First-principles data

[HSE06] Hf4Nb3 (No. 139) (remark: without LO-TO splitting): highest phonon wavenumber at q = 0 (without LO–TO splitting) = 177 1/cm
[r²SCAN] Co3PdC (No. 221): crystallographic density Dx = 8.905 g cm⁻³, avg. NN distance rNN = 2.060 Å, lattice parameter along the a axis = 3.804 Å, mean bond length between the Co site and its 2 nearest neighbours = 1.902 Å
[LDA] W3Ir (No. 223): D(E) averaged from about 0.2 eV below to about 0.2 eV above EF = 0.930 states/eV per atom
[r²SCAN] Ta3Au (No. 123): average volume per atom = 17.8 Å^3/atom [experimental value: Ta3Au (Pm-3n): volume = 17.78 Å³/atom (diffraction)]
[HSE06] Mo2Al3 (No. 43), lattice parameters set to Nb2Al3 values: D(E) averaged from about 0.2 eV below to about 0.2 eV above EF = 0.507 states/eV per atom
[PET-OMAD-S (machine-learned potential)] HgBr3 (No. 5) (remark: doubtful: it relaxed to a cell whose proportions differ from the given one's by over 8%; without LO-TO splitting): highest phonon wavenumber at q = 0 (without LO–TO splitting) = 189 1/cm
[r²SCAN] RbAu2PSe4 (No. 23) (remark: without LO-TO splitting): highest phonon wavenumber at q = 0 (without LO–TO splitting) = 417 1/cm
[r²SCAN] ordered Mg0.25Cd0.5Hg0.25Se (No. 121), biaxial ε∥ = +2.4%, (001) plane: softest optical mode frequency at q = 0 (negative if unstable) = 35.87 1/cm
[PBEsol+DMFT] Ta2VFeCo2 (No. 12): largest paramagnetic-state d-shell local moment at long times = 0.318 Bohr magnetons, largest unscreened (instantaneous) d-shell local moment = 1.823 Bohr magnetons, mass enhancement factor = 1.262
[GW (G0W0 from r2SCAN)] GaAl3N4 (P-4m2), +2% biaxial strain in the (100) plane, other dimensions held: calculated smallest valence-to-conduction band gap at the same k-point = 4.720 eV [experimental value: GaAl3N4 (alloy, P63mc): band gap = 5.2 eV (film, doped, 295 K, photoluminescence)]
[HSE06] MgZr2Au3 (No. 123): D(E) averaged from about 0.2 eV below to about 0.2 eV above EF = 0.539 states/eV per atom
[SevenNet-l3i5 (machine-learned potential)] HfWTi2Si4 (No. 25): softest optical mode frequency at q = 0 (negative if unstable) = 81.88 1/cm
[TPSSh] RbGaGeBrCl5 (P1) (remark: doubtful: it includes the strain energy of another functional's geometry): ΔH_mix relative to RbGaGeBr6 (P312) and RbGaGeCl6 (P312) = -2.486 meV/atom
[optB88-vdW] TaWSe2Te2 (No. 187): D(E) averaged from about 0.2 eV below to about 0.2 eV above EF = 0.636 states/eV per atom, Voigt–Reuss–Hill shear modulus = 20.02 GPa, Young's modulus E in the Hill approximation = 51.48 GPa, second-order elastic constant C11 = 103.6 GPa, second-order elastic constant C12 = 42.02 GPa, second-order elastic constant C13 = 14.67 GPa
[HSE06+D3(BJ)] HfVI6 (No. 12): magnetic moment per atom = 0.00 μB per atom
[r²SCAN] zinc-blende calcia (remark: without LO-TO splitting): highest phonon wavenumber at q = 0 (without LO–TO splitting) = 384 1/cm [experimental value: CaO (Fm-3m): highest zone-centre phonon = 311 cm⁻¹]